{"compound": "ZrSnS4 (zirconium tin sulfide)", "system": "free-standing 2D crystal", "method": "GGA-PBE", "electron affinity (EA) [eV]": 6.28}
{"compound": "InGaSeTe", "space_group": "Fmmm", "method": "PET-MAD-S 1.6 (machine-learned potential)", "remark": "without LO-TO splitting", "highest optical phonon frequency at Γ [cm-1]": 259}
{"compound": "BaAlGe (barium aluminum germanide)", "space_group": "P-6m2, #187", "method": "vdW-DF2", "V/N [A^3/atom]": 31.1}
{"compound": "Cs2ZrF4Br2", "space_group": "P4/mmm, #123", "system": "+2% strain along [001], no Poisson relaxation", "method": "DFT-LDA", "remark": "doubtful: it includes the strain energy of another functional's geometry", "E_strained − E_unstrained [meV/atom]": 5.702}
{"compound": "WHfS2Te2", "space_group": "P-6m2", "method": "r2SCAN meta-GGA", "average DOS within approximately ±0.2 eV of the Fermi level [states/eV per atom]": 0.317}
{"compound": "Cd2SeTe", "space_group": "R-3m, #166", "method": "GGA-PBEsol", "average DOS within approximately ±0.2 eV of the Fermi level [states/eV per atom]": 0.317, "average electron speed at the Fermi level [10⁵ m/s]": 4.777}
{"compound": "Si2GeSn", "space_group": "Pmm2, #25", "system": "uniaxial strain ∥ [001]: +2%", "method": "GGA-PBEsol", "longest Sn bond length in the first coordination shell [Å]": 2.606, "mean transverse strain ε_trans [%]": -0.577}
{"compound": "Tl2MnCoBr6 (thallium manganese cobalt bromide)", "space_group": "P-3m1, #164", "system": "+2.25% equibiaxial strain in (0001)", "method": "GGA-PBE", "average DOS within approximately ±0.2 eV of the Fermi level [states/eV per atom]": 0.685, "maximum atom-resolved spin moment [μ_B]": 4.253, "E_strained − E_unstrained [meV/atom]": 2.094, "average of the two in-plane principal stresses (tension taken as positive) [GPa]": 0.495}
{"compound": "GaAlSb2 (gallium aluminum antimonide)", "space_group": "R3m, #160", "method": "GGA-PBEsol", "K0 [GPa]": 53}
{"compound": "K3PdNiO4 (potassium palladium nickel oxide)", "space_group": "Cmcm, #63", "method": "PBE+U", "a [Å]": 6.148, "cell parameter along the b axis [Å]": 9.303, "lattice parameter c [Å]": 11.18}
{"compound": "intermetallic PtCu3Al8", "space_group": "C222, #21", "system": "-2% equibiaxial strain in (100)", "method": "RPBE", "calculated energy band gap [eV]": 0.00}
{"compound": "wurtzite AlAs", "space_group": "P63mc", "method": "DFT-LDA", "V/N [A^3/atom]": 22.5, "experimental value": "AlAs (F-43m): volume = 22.67 Å³/atom (diffraction)"}
{"compound": "LaScAl2O6 (lanthanum scandium aluminum oxide)", "space_group": "P-3m1, #164", "method": "GGA-PBE", "E_form [eV atom⁻¹]": -3.11}
{"compound": "In4B4As3Sb5", "space_group": "Pmm2, #25", "system": "uniaxial strain ∥ [100]: +1.5%", "method": "r2SCAN meta-GGA", "a [Å]": 4.027, "cell parameter along the b axis [Å]": 3.967, "lattice parameter c [Å]": 24.02, "theoretical density [g/cm3]": 5.782, "⟨dNN⟩ [Å]": 2.400, "minimum first-shell distance around Sb [Å]": 2.338}
{"compound": "Mg3Zn3SSe5", "space_group": "P3m1, #156", "method": "GGA-PBE", "electron effective mass [mₑ]": 0.17}
{"compound": "intermetallic Ru3Pt", "space_group": "Pm-3m, #221", "method": "LAK", "average DOS within approximately ±0.2 eV of the Fermi level [states/eV per atom]": 1.018, "average electron speed at the Fermi level [10⁵ m/s]": 5.991}